Computed values

Compound & Symmetry & Case & Method & Result & measured \\
\hline
Pb₂SSe & P3m1, no. 156 & neutral S-on-Se antisite (S_Se), supercell size: 36 atoms & PBEsol & calculated largest gap near E_F 1.089 eV; calculated E_LUMO − E_HOMO 1.089 eV & undoped PbS0.5Se0.5 (alloy, Fm-3m): band gap 0.33 eV (300 K) \\
Sr₂ZrRuO₆ & I4/m, no. 87 & N-for-O substitution (N_O) (6-fold site), with 16.7% nitrogen & HSE06 & total magnetization of the cell 2.998 μB; largest local magnetic moment (spin contribution) 1.832 μB & - \\